DFT results

## (100)-oriented T′-phase La2CuO4 surface, 9.9 Å film
optB88-vdW results
remark: doubtful: it includes the strain energy of another functional's geometry
E_surf: 1.24 J/m2

## PVO4 in I-4, (100) surface, 10.5 Å film
WC results
remark: doubtful: it includes the strain energy of another functional's geometry
E_surf: 0.69 J/m2

## ordered Mg0.375Zn0.625O in Imm2, #44, neutral O vacancy (site 4 of 4), 32-atom cell, from the pure elements
DFT-PBE results
E_f: 4.12 eV

## (0001)-oriented corundum-type In2O3 surface in R-3c, #167, 4.8 Å film
PBE+D3(BJ) results
ionization potential (IP): 5.60 eV
experiment: In2O3 (Ia-3): ionisation energy = 8.15 eV

## MnCo2Pd in P4mm, #99
MACE-MPA-0 (machine-learned potential) results
enthalpy of formation: 0.03 eV/atom

## ordered Mg0.6Zn0.4O in Immm, #71
HSE06@PBE results
calculated smallest valence-to-conduction band gap at the same k-point: 4.554 eV

## SiSn in Pmma
SevenNet-l3i5+D3(BJ) (machine-learned potential) results
volume: 26.5 A^3/atom

## Mo3S4Se2 in Cm, sheet, 1 layer
HSE06@PBE results
ionization potential (IP): 5.80 eV

## ordered GeS0.5Se0.5 in P2_1/m, #11, freestanding sheet, 4 layers
HSE06@PBE results
calculated smallest valence-to-conduction band gap at the same k-point: 1.680 eV
experiment: bulk GeS0.5Se0.5 (alloy, Pnma): smallest direct gap = 1.38 eV (polarised absorption and photoreflectance)

## SnMoSe2S2 in Pm, #6
r2SCAN+rVV10 results
D(E) averaged from about 0.4 eV below to about 0.4 eV above EF: 0.248 states/eV per atom

## orthorhombic Ag2SO4 in Fddd, (001) surface, 9.2 Å film
LAK results
ionization potential (IP): 6.72 eV

## (110)-oriented ordered PbTe0.5S0.5 surface in P4/mmm, #123, 9.4 Å film
DFT (r2SCAN) results
ionization potential (IP): 4.32 eV

## (100)-oriented rutile TiO2 surface in P4_2/mnm, #136, 11.5 Å film
DFT-PBEsol results
ionization potential (IP): 7.64 eV
experiment: TiO2 (P42/mnm): ionisation energy = 7.36 eV (single crystal, (001) face, photoelectron spectroscopy)

## delafossite AgAlO2 in R-3m, neutral O vacancy, 28-atom cell, from the pure elements
DFT-PBE results
E_f: 4.40 eV

## (10-10)-oriented hcp Ni surface, 6.4 Å film
DFT-PBEsol results
E_surf: 2.35 J/m2
experiment: Ni (Fm-3m): mean surface energy = 2.28 J/m² (solid-vapor surface)

## K2Ge2CS in P3m1
DFT-PBE results
D(E) averaged from about 0.2 eV below to about 0.2 eV above EF: 0.704 states/eV per atom

## MgZnO2 in R-3m, neutral Mg vacancy, 28-atom cell
HSE06+D3(BJ) results
calculated widest DOS gap near the Fermi level EF: 3.953 eV
calculated energy gap between occupied and unoccupied states: 0.000 eV
total spin moment per cell: 2 μB
largest local spin magnetic moment μ_spin: 0.196 μB
experiment: Mg0.5Zn0.5O (alloy): band gap = 4.5 eV (film, metastable solid solution)

## NiCuAl2 in P4/mmm
DFT (LDA) results
calculated Eg: 0.00 eV

## LuScOs4 in P63mc
DFT-PBEsol results
enthalpy of formation: -0.35 eV/atom

## Mg2AlIn in P2/m
DFT (LDA) results
volume: 20.5 A^3/atom

## Nb2CS2 in R-3m, #166
r2SCAN+D3(BJ) results
cell parameter a: 3.277 Å
c-axis lattice parameter: 25.47 Å
experiment: a = 3.274, c = 25.465 Å (diffraction)

## CuAlHfTiO6 in R3, #146
DFT-PBE results
remark: doubtful
harmonic mean of the directional hole effective masses: 4.282 m0

## (11-20)-oriented AgScS2 surface in R3m, #160, 5.6 Å film
DFT-PBE results
average distance from each atom to its closest neighbor: 2.447 Å
geometric slab thickness excluding atomic radii: 4.174 Å
minimum distance between any two atoms: 2.385 Å

## Ti2N in R-3m
PET-MAD-S 1.6 (machine-learned potential) results
remark: without LO-TO splitting
highest phonon wavenumber at q = 0 (without LO–TO splitting): 614 1/cm